First-principles data

Sr2Ag4Zn3Al (P-4m2) | r2SCAN | Sr 4d partial density of states at the Fermi level per eV per Sr atom 0.62 | Ag 4d partial density of states at the Fermi level per eV per Ag atom 0.042 | Zn 3d partial density of states at the Fermi level per eV per Zn atom 0.005 | Al 3p partial density of states at the Fermi level per eV per Al atom 0.82
Na2ZnSiO4 (Pna2_1) | r2SCAN shifted to the HSE06 gap | direct-transition absorption onset at α = 1 × 10⁴ cm⁻¹ 5.62 eV | computed absorption threshold measured from the band-gap energy 0.55 eV | direct-transition absorption onset at α = 10 × 10⁴ cm⁻¹ 6.26 eV | optical absorption coefficient for vertical transitions at a wavelength of 589 nm 0.00 per μm | η_max of an ideal 0.5 μm thick solar cell (direct transitions only) 0.0 %
BiMnO4 (Cmcm) | r2SCAN+U | bismuth 6s occupation number per atom 1.8 | band center ε_6s − E_VBM of occupied Bi states -8.83 eV | bismuth 6p occupation number per atom 1.2 | band center ε_6p − E_VBM of occupied Bi states -4.71 eV | manganese 3d occupation number per atom 4.8 | band center ε_3d − E_VBM of occupied Mn states -4.66 eV
TaO (Pm-3m) | r2SCAN | Bader partial charge averaged over Ta sites 1.36 e | Bader partial charge averaged over O sites -1.36 e
PdP3O9 (Cc) | r2SCAN | saturation magnetic polarisation Js 0.072 T
CuScS2 (R3m) | r2SCAN | average volume per atom 19 Å^3/atom; vs experiment: CuScS2 (P3m1): volume = 18.40 Å³/atom (diffraction)
AgReO4 (I41/a) | r2SCAN | band-gap shift per unit pressure -104 meV/GPa | computed bandgap volume deformation potential αV 5.00 eV | computed slope of the minimum direct gap vs. ln(V/V0) 4.17 eV | bulk modulus of elasticity 48.1 GPa; vs experiment: bulk modulus = 31 GPa
Li2PuI6 (P-31m) | r2SCAN+rVV10 | Bader partial charge averaged over Li sites 0.91 e | Bader partial charge averaged over Pu sites 1.83 e | Bader partial charge averaged over I sites -0.61 e